Computed values

Task: estimate the rVV10 result for AlInSe$_{2}$Te (Cm).
Answer: volume 28.9 Å³/atom

As measured, TaIr (Pmma) has a volume of 15.47 Å³/atom (diffraction).
Task: estimate the OFR2 result for TaIr (Pm-3m).
Answer: volume 16.1 Å³/atom

Experiment gives unstrained HgO (Pnma) a volume of 16.07 Å³/atom (diffraction).
Task: estimate the PBEsol+D3(BJ) result for montroydite (mercuric oxide) (Pnma) (-0.75% strain applied along the [100] axis) (remark: doubtful: it relaxed to a cell whose proportions differ from the given one's by over 8%).
Answer: volume 14.3 Å³/atom

Task: estimate the rVV10 result for neptunium monophosphide (Pm-3m).
Answer: volume 20.2 Å³/atom

Task: estimate the DFT-r2SCAN result for CGa$_{2}$LaOs$_{2}$ (P4/mmm).
Answer: volume 16.2 Å³/atom

Task: estimate the r2SCAN+D3(BJ) result for S$_{2}$Se$_{4}$Zr$_{3}$ (P3m1).
Answer: volume 24.6 Å³/atom

Task: estimate the MS-B86bl result for Re5In (Cmmm).
Answer: volume 15.3 Å³/atom

Task: estimate the AM05 result for Ge$_{2}$Nb$_{2}$TaV (Immm).
Answer: volume 15.9 Å³/atom

Task: estimate the DFT-r2SCAN result for Mg2Be2ZnTe5 (R3m) (at 2 GPa).
Answer: volume 22.3 Å³/atom

Q: What does PET-OMat-S (machine-learned potential) give for CaCu$_{4}$Mg$_{4}$Sc (P-1)?
A: The volume is 20.1 Å³/atom.

Task: estimate the HSEsol result for FeIrN$_{4}$ (P2$_{1}$2$_{1}$2).
Answer: volume 8.0 Å³/atom

Q: What does optPBE-vdW give for In$_{2}$NSn (P6$_{3}$/mmc)?
A: The volume is 21.3 Å³/atom.